How well do first-principles methods describe Cs2KMnF6 (I4/mmm)?

### Density
| source | value | notes |
|---|---|---|
| lab | 4.24 g/cm³ | powder, pycnometry |
| lab | 4.25 g/cm³ | powder, X-ray diffraction |
| r2SCAN | 4.27 g/cm³ | calculated |
| r²SCAN+U | 4.26 g/cm³ | calculated |
| r²SCAN+rVV10 | 4.37 g/cm³ | calculated |
| PBE | 4.03 g/cm³ | calculated |
| r²SCAN+U+rVV10 | 4.37 g/cm³ | calculated |

### Lattice constant a
| source | value | notes |
|---|---|---|
| lab | 6.319 Å | single crystal, single-crystal X-ray diffraction |
| lab | 6.317 Å | tetragonal distorted elpasolite |
| PBE+U | 6.419 Å | calculated |

### Lattice constant c
| source | value | notes |
|---|---|---|
| lab | 9.257 Å | single crystal, single-crystal X-ray diffraction |
| lab | 9.265 Å | tetragonal distorted elpasolite |
| PBE+U | 9.498 Å | calculated |